Calculated properties

- Ti2CuZn (I4/mmm, No. 139): HSE06 (remark: without LO-TO splitting) top optical phonon 277 cm-1
- BaCdCu (P-6m2, No. 187): HSE06 (remark: without LO-TO splitting) top optical phonon 120 cm-1
- CsRb2KF4 (Imm2): PET-MAD-S 1.6 (machine-learned potential) (remark: without LO-TO splitting) top optical phonon 306 cm-1
- YZrIn2 (Fm-3m): HSE06 (remark: without LO-TO splitting) top optical phonon 161 cm-1
- ordered K1.5Rb0.5GeAs2 (Cm, No. 8), -2% strain applied along the [100] axis: r2SCAN (remark: without LO-TO splitting) top optical phonon 272 cm-1
- ordered Rb0.5Na0.5AgTe (P-3m1, No. 164): PBEsol (remark: without LO-TO splitting) top optical phonon 161 cm-1
- In5PSb4 (R3m), -1.5% biaxial strain in the (0001) plane: PBEsol (remark: without LO-TO splitting) top optical phonon 296 cm-1
- ordered Mg0.5Zn0.5RhN (P4/mmm, No. 123): WC (remark: without LO-TO splitting) top optical phonon 737 cm-1
- ordered ZnSe0.4Te0.6 (I-4m2, No. 119): r2SCAN (remark: without LO-TO splitting) top optical phonon 220 cm-1
- RuWCN (Amm2): PBEsol (remark: without LO-TO splitting) top optical phonon 678 cm-1
- L12 AuPd3 (Pm-3m, No. 221): PBEsol (remark: without LO-TO splitting) top optical phonon 211 cm-1
- HfZrSe3Te (P3m1): rVV10 (remark: without LO-TO splitting) top optical phonon 238 cm-1
- ZrSi2-type HfGe2, +2% strain applied along the [001] axis: r2SCAN (remark: without LO-TO splitting) top optical phonon 227 cm-1
- Ta2AgBr12 (P-1, No. 2): r2SCAN+D3(BJ) (remark: without LO-TO splitting) top optical phonon 257 cm-1
- HgSe (P3221), -0.75% uniaxial strain along [1-100]: PBEsol (remark: without LO-TO splitting) top optical phonon 211 cm-1; vs lab value: unstrained HgSe (F-43m): highest zone-centre phonon = 133 cm⁻¹ (90 K, Raman scattering)
- Ca3Al2Te6 (R3, No. 146): PBEsol (remark: without LO-TO splitting) top optical phonon 325 cm-1
- Ba2AuAs (R3m, No. 160): PET-OMat-S (machine-learned potential) (remark: without LO-TO splitting) top optical phonon 129 cm-1
- TlScF6 (R-3, No. 148), external pressure of 5 GPa: MACE-MPA-0 (machine-learned potential) (remark: without LO-TO splitting) top optical phonon 571 cm-1
- ScRhAu2 (P4/mmm, No. 123), +1.5% strain applied along the [110] axis: PET-MAD-S 1.6 (machine-learned potential) (remark: without LO-TO splitting) top optical phonon 219 cm-1
- GaBrI2 (P-1), at 4 GPa: rVV10 (remark: without LO-TO splitting) top optical phonon 276 cm-1
- ScIr2AgB2 (Cmmm, No. 65): PBEsol (remark: without LO-TO splitting) top optical phonon 668 cm-1
- TaVMoRh (F-43m, No. 216): PET-OMat-S (machine-learned potential) (remark: without LO-TO splitting) top optical phonon 221 cm-1
- ordered RbAuSe1.5S0.5 (Amm2, No. 38): PBEsol (remark: without LO-TO splitting) top optical phonon 309 cm-1
- ordered In0.25Ga0.5Al0.25Sb (Cm, No. 8): PBEsol (remark: without LO-TO splitting) top optical phonon 308 cm-1